1. LaCd in Cmcm: LAK (remark: doubtful: it includes the strain energy of another functional's geometry) formation energy per atom -0.29 eV atom⁻¹
2. Rb2AgInI4 in P2/m: SCAN+rVV10 conduction-band effective mass 0.41 m_e
3. PbCd3Se2Te2 in Cm: HSE06 directionally averaged hole effective mass (harmonic mean) 0.648 m_e
4. MgAg2GeSe4 in I-4, -0.8% uniaxial strain along [100]: B1WC atomic volume 25.0 Å³/atom
5. Cs2PdH4 in P42/mnm, +1.2% [001] uniaxial strain: PBEsol E(ε) − E(0) 0.143 meV/atom, σ_uniaxial (tensile > 0) 0.165 GPa
6. La3MnN in P4/mmm: PBEsol (remark: doubtful) total magnetic moment per atom 0.51 μB/atom
7. Al4PAs3 in R3m, biaxially strained by -1% in the (0001) plane: HSE06 calculated Eg (direct) 2.973 eV
8. Co2C in Pnnm, biaxially strained by -0.75% in the (001) plane: r2SCAN softest optical mode frequency at q = 0 (negative if unstable) 144.5 cm^-1
9. Sn7Si9 in R3m: PET-OMAD-S (machine-learned potential) (remark: without LO-TO splitting) maximum zone-center phonon frequency (no LO-TO splitting) 455 cm^-1
10. Ta4RuCo in I422: HSE06 softest optical mode frequency at q = 0 (negative if unstable) 79.14 cm^-1
11. SrPbCdO2Br2 in Cm, at the lattice parameters of BaPbCdO2Br2: PBEsol (remark: without LO-TO splitting) maximum zone-center phonon frequency (no LO-TO splitting) 496 cm^-1
12. LiHfIrGe in F-43m: LDA (remark: without LO-TO splitting) maximum zone-center phonon frequency (no LO-TO splitting) 398 cm^-1
13. AlSiSe in R-3m: rev-vdW-DF2 density ρ 3.133 g cm⁻³, mean NN distance 2.421 Å, cell length a 3.821 Å, c-axis length 33.72 Å, average Se-site bond length (3 nearest neighbors) 2.475 Å
14. Ti3NbCN3 in Pmm2: AM05 calculated band gap 0.00 eV
15. Zr2Cu3Si in R-3m: PBEsol (remark: without LO-TO splitting) maximum zone-center phonon frequency (no LO-TO splitting) 324 cm^-1
16. AuNiO2 in P63/mmc, on the lattice of AuRhO2: r2SCAN-L average DOS within approximately ±0.2 eV of the Fermi level 0.469 states/eV per atom, spin polarisation near the Fermi level 93.14 %, highest spin moment of any atom 1.068 Bohr magnetons
17. Sn3Si2C3 in Fmm2: LDA calculated band gap 0.00 eV
18. MgNi2Ga in P4/mmm: SOGGA softest optical mode frequency at q = 0 (negative if unstable) 144.0 cm^-1
19. Ni4MgSb in C2/m: r2SCAN+rVV10 formation energy per atom -0.06 eV atom⁻¹
20. Sc4AlGa3 in Cm, pressurized to 5 GPa: r2SCAN softest optical mode frequency at q = 0 (negative if unstable) 24.53 cm^-1
21. SnGe in P63mc, +1% [0001] uniaxial strain, lateral dimensions fixed: PBEsol calculated band gap 0.00 eV
22. Sr4Sb2O in I4mm: DD-RSH-CAM+SOC calculated Eg (direct) 1.639 eV
23. ZrIrAuIn in F-43m: MACE-MPA-0 (machine-learned potential) softest optical mode frequency at q = 0 (negative if unstable) 26.70 cm^-1
24. TiNbGe in P4/nmm: SOGGA average DOS within approximately ±0.2 eV of the Fermi level 0.617 states/eV per atom, Drude plasma energy ħω_p averaged over directions 4.160 eV, in-plane Drude plasma frequency 4.660 eV, ρ0λ averaged over transport directions 12.47 10⁻¹⁶ Ω m², (ρλ)_ab 9.973 10⁻¹⁶ Ω m², E − E(P-62m) 58.75 meV/atom
25. Zr4FeCo in I422: HISS+SOC atomic volume 18.5 Å³/atom
26. LiNbRhGa in F-43m: PBEsol softest optical mode frequency at q = 0 (negative if unstable) 192.5 cm^-1, double refraction (ne − no) 0.000
27. FeB in Cmcm: PBEsol+SOC average DOS within approximately ±0.2 eV of the Fermi level 0.745 states/eV per atom, highest spin moment of any atom 1.533 Bohr magnetons, max. abs. orbital moment on a single atom 0.027 Bohr magnetons; vs observed: FeB (Pnma): ordered moment 1.1 μB (for Fe, 4 K, magnetisation)
28. CaIn2SnO6 in R3, biaxially strained by +0.75% in the (10-10) plane: r2SCAN+D3(BJ) calculated Eg (direct) 2.447 eV
29. MgSi in Pnma: LAK average DOS within approximately ±0.4 eV of the Fermi level 0.236 states/eV per atom
30. HgZnSTe in I212121: PET-MAD-S 1.6+D3(BJ) (machine-learned potential) atomic volume 26.4 Å³/atom
31. CaMgTl2Br3Cl3 in P1: N12 (remark: doubtful: it includes the strain energy of another functional's geometry) energy of mixing ΔE_mix (reference states: CaMgTl2Cl6 and CaMgTl2Br6, both in space group R-3) -1.833 meV/atom
32. TaNbSb2O10 in Amm2: HISS atomic volume 16.6 Å³/atom